Simulation summary

PET-OMAD-S (machine-learned potential) predicts that rhombohedral Co1 Mg1 Ni3 O8 (R-3m) (-1.5% biaxial strain in the (11-20) plane) has a strain-induced change in total energy of 2.812 meV atom⁻¹ and a mean in-plane stress σ∥ (positive = tensile) of -3.084 GPa.

r2SCAN predicts that orthorhombic Fe3 Mn2 Ni1 Pt2 (Pmm2) (at 6 GPa) (remark: not the ground state) has a V/N of 13 Å^3/atom.

r2SCAN gives tetragonal Cr1 Pt7 (I4/mmm) (-1.5% uniaxial strain along [001]) (remark: doubtful) a strain-induced change in total energy of 1.844 meV atom⁻¹.

evGW0@r²SCAN gives YScO3 (Pnma) (-3% uniaxial strain along [001], other dimensions held) a calculated smallest direct gap of 7.359 eV and a median photon energy of the optical transitions of 11.47 eV.

LDA predicts that hexagonal Al4SiC4 (-2% uniaxial strain along [0001]) has a calculated smallest direct gap of 1.756 eV. Measurements on unstrained Al4SiC4 (hexagonal wurtzite-type Al4SiC4, P63mc) find a smallest direct gap of 3.2 eV (phase modulated spectroscopic ellipsometry).

PBE predicts that tetragonal Co2 In1 Sn1 Tm1 (P4/nmm) has a cell parameter a of 4.136 Å and a cell length c of 11.09 Å.

LDA predicts that hexagonal Cl1 I3 Mo1 (P6_3mc) (on the lattice of HfClI3) has a largest atomic spin magnetic moment of 1.403 μB.

r2SCAN gives hexagonal In2 Pd1 Y6 (P-62m) an E_form of -0.5 eV atom⁻¹.

PET-OMAD-S (machine-learned potential) predicts that hexagonal Al3 B1 N4 (P-6m2) has an E_form of -0.9 eV atom⁻¹.

SCAN gives monoclinic Al1 Ta5 (C2/m) an electronic DOS in a window of about ±0.2 eV centered on the Fermi energy of 0.783 states/eV per atom.

MACE-MPA-0 (machine-learned potential) gives tetragonal Au2 K1 P1 (I-42d) (-0.75% biaxial strain in the (001) plane) (remark: doubtful) a strain-induced change in total energy of 0.149 meV atom⁻¹ and a mean in-plane stress σ∥ (positive = tensile) of -0.102 GPa.

r²SCAN+D3(BJ) predicts that monoclinic Mo1 Re1 S4 (P2_1/m) (at 4 GPa) has a cell parameter a of 5.641 Å, a cell parameter along the b axis of 3.137 Å, a cell length c of 11.60 Å, a theoretical density of 6.698 g cm⁻³, a mean distance to the closest neighbouring atom of 2.372 Å and a minimum first-shell coordination distance d_min of S of 2.328 Å.

HSE06 gives rhombohedral B3 Ga4 N7 (R3m) a cell parameter a of 2.931 Å, a cell length c of 50.61 Å, a theoretical density of 5.417 g cm⁻³ and a mean distance to the closest neighbouring atom of 1.697 Å.

TM predicts that tetragonal Nb1 Pt6 Sn1 (P4/mmm) has a V/N of 16 Å^3/atom.

r²SCAN+D3(BJ) predicts that monoclinic ordered Ta0.5Nb0.5S2 (Pm) has an electronic DOS in a window of about ±0.4 eV centered on the Fermi energy of 0.605 states/eV per atom.

PBEsol+DMFT gives monoclinic B2 Pb1 Sn1 Ti4 (P2/m) a calculated VBM–CBM gap of 0.0 eV.